Simulation summary

| crystal | symmetry | case | theory | result |
|---|---|---|---|---|
| Fe₅AsTe₃ | P4mm | - | r²SCAN | largest atomic moment 2.90 μB; magnetisation 0.00 T; size of the spin polarisation at Fermi level 0.00 %; lead of parallel spins over the best other order -68 meV per magnetic atom |
| K₂NiCu₄F₂ | P4/nmm | - | r²SCAN | volume 15.2 Å³ per atom |
| RbAlTiO₄ | P1̄ | - | r2SCAN+rVV10 | bulk modulus 110 GPa |
| MnRu3Ga4 | Im-3m | neutral Mn vacancy, Mn-rich | r²SCAN | defect formation energy -0.03 eV |
| Ca₂AcPBr₄ | P3m1 | - | HSE06 | theoretical least direct gap 2.91 eV; theoretical band gap with spin-orbit coupling 2.82 eV |
| K₄Li₂Ba₃Mg₃H₁₈ | P3̄m1 | site: Ba1 | PBEsol ΔSCF, scaled to measurement | estimated energy of Ce³⁺'s lowest 4f-5d absorption 2.18 eV |
| KTlSn2O3 | P213 | - | r²SCAN | theoretical least direct gap 1.41 eV |
| Ni4Sn3Sb | Pmm2 | - | RPBE | adsorption energy of H by RPBE -0.42 eV |
| TiMoSb | I4/mmm | - | r²SCAN | net moment 0.00 μB per atom |
| MnCo₁₀Al₉ | I4/m | (210) slab | r²SCAN | adsorption energy of N by r2SCAN -0.71 eV |
| ZnHf₆N₃ | P2₁/m | - | r²SCAN | density 12.84 g/cm³; energy above competing phases 93 meV/atom; cohesive energy 6.60 eV/atom; states at Fermi level 0.44 per eV per atom |
| NbGeB | Cmcm | - | r²SCAN | net moment 0.00 μB per atom |
| Y₄Hg₃F₁₈ | I4̄3m | - | r²SCAN | energy of formation -3.40 eV per atom |
| Cd₁₄O(BO₃)₈ | P1 | - | r²SCAN | density 5.86 g/cm³; energy above competing phases 40 meV/atom; cohesive energy 4.70 eV/atom |
| Hf₃In₂N₂ | P3̄m1 | - | r²SCAN | volume 16.2 Å³ per atom |
| Bi₃AlO₆ | P2₁ | - | r2SCANh | theoretical least direct gap 4.02 eV; density 8.05 g/cm³ |